DFT results

MnO4W in Cmcm, no. 63; r²SCAN (remark: not the ground state); largest local magnetic moment (spin contribution) 4.322 Bohr magnetons [expt.: MnO4W (wolframite, monoclinic P2/c): ordered moment = 4.5 μB (for Mn, 9 K, neutron diffraction)]
Co2InNd in Pmma, no. 51; PBEsol; largest local magnetic moment (spin contribution) 2.959 Bohr magnetons
Mg2Cd2CoCu3 in P4/mmm, 2 + 2 superlattice; r²SCAN-L (remark: doubtful: differences from other cells or methods may come from unequal k-meshes, smearings or other settings); largest local magnetic moment (spin contribution) 1.420 Bohr magnetons
Mo2Ni3Pt3 in R-3m, no. 166, (1+1) SL; SCAN+rVV10 (remark: doubtful); largest local magnetic moment (spin contribution) 1.355 Bohr magnetons
PrSCl in P4/nmm; WC; largest local magnetic moment (spin contribution) 2.031 Bohr magnetons
HHoO in F-43m, no. 216; PBE0; largest local magnetic moment (spin contribution) 3.934 Bohr magnetons
NaS2Tm in R-3m, no. 166; HSE06; largest local magnetic moment (spin contribution) 1.961 Bohr magnetons
CCoIr2Mg in P4/mmm, no. 123; r²SCAN (remark: doubtful); largest local magnetic moment (spin contribution) 1.617 Bohr magnetons
FeCl2 (iron dichloride), free-standing 2D crystal, bilayer, 0° twist, Cl atop Fe; HSEsol (remark: doubtful: the run may have ended in a false, metastable or unconverged electronic or spin state); largest local magnetic moment (spin contribution) 3.658 Bohr magnetons
EuHCl (europium hydride chloride) in P4/nmm, no. 129; PBEsol; largest local magnetic moment (spin contribution) 6.635 Bohr magnetons
Sr2MnZnO2S2 in P3m1; WC; largest local magnetic moment (spin contribution) 3.971 Bohr magnetons
Se4VZn2 in I-4, no. 82; HSE06; largest local magnetic moment (spin contribution) 1.205 Bohr magnetons
ordered Ta2Mo0.5W0.5Fe in P4/mmm, no. 123, (2+2) SL; LDA (remark: doubtful: differences from other cells or methods may come from unequal k-meshes, smearings or other settings); largest local magnetic moment (spin contribution) 0.699 Bohr magnetons; E_MCA (positive: easy axis, negative: easy plane) 0.100 meV atom⁻¹; MAE per unit volume (positive for easy-axis anisotropy) 1.075 MJ/m³
ordered AmOBr0.5Cl0.5 in P21/m, no. 11, (2+2) SL; r²SCAN; largest local magnetic moment (spin contribution) 6.022 Bohr magnetons
OTiY3 in Pm-3m, no. 221; r²SCAN (remark: doubtful); largest local magnetic moment (spin contribution) 1.653 Bohr magnetons
wolframite-type manganese(II) molybdate; LDA+U (remark: not the ground state); largest local magnetic moment (spin contribution) 4.474 Bohr magnetons